* carbon (C) (Fmmm, orthorhombic), sheet, 3-layer: r²SCAN vacuum work function 4.30 eV [measured: C (single-layer graphene, P63/mmc): work function = 4.57 eV (monolayer)]
* Ti$_{2}$PtZn (1 1 0) surface (P4mm, tetragonal), 9.1 Å slab: GGA-PBE vacuum work function 4.33 eV
* MoFeP (1 0 0) surface (Pnma, orthorhombic), 5.9 Å slab: GGA-PBEsol (remark: doubtful) vacuum work function 4.86 eV
* rhombohedral Sb (R-3m), (0001) surface, 11.0 Å film: GGA-PBEsol (remark: doubtful: the k-mesh, or the interpolation on it, may be too coarse) vacuum work function 4.45 eV [measured: Sb (R-3m): work function = 4.7 eV]
* 1T-TiSe2 (P-3m1), sheet, 2 layers: r2SCAN+D3(BJ) vacuum work function 5.44 eV
* Hf$_{2}$CSi (1 0 0) surface (Pmn2$_{1}$, orthorhombic), 8.0 Å slab: GGA-PBEsol vacuum work function 4.05 eV
* Fe$_{3}$NiB$_{2}$ (1 1 0) surface (Fmm2, orthorhombic), 7.2 Å slab: GGA-PBEsol vacuum work function 4.52 eV
* NiAs-type aluminum arsenide (11-20) surface, 7.5 Å slab: GGA-PBEsol vacuum work function 5.39 eV
* AuBi$_{2}$, (111) film, ~8 Å thick, outermost Bi replaced by Sn: r2SCAN+rVV10 vacuum work function 4.18 eV
* ordered Hf$_{0.8}$Zr$_{0.2}$N (0 1 0) surface (Immm, orthorhombic), 6.8 Å slab: GGA-PBEsol vacuum work function 2.37 eV
* B2 CaCd (1 1 0) surface, 10.7 Å slab: RPBE vacuum work function 2.01 eV
* rock-salt TiN (Fm-3m), (001) surface, 8.4 Å film: GGA-PBE vacuum work function 2.74 eV [measured: TiN (Fm-3m): work function = 4.7 eV]
* HfPd$_{2}$, (110) film, ~10 Å thick, outermost Pd replaced by Au: GGA-PBEsol vacuum work function 4.65 eV
* TaN, (11-20) film, about 9 Å thick, with W for the outermost Ta: GGA-PBE vacuum work function 4.75 eV
* anti-rutile dititanium nitride (0 0 1) surface, 6.0 Å slab: r²SCAN vacuum work function 3.10 eV
* TiSb2 (I4/mcm), (101) surface, 6.5 Å film: GGA-PBEsol vacuum work function 4.38 eV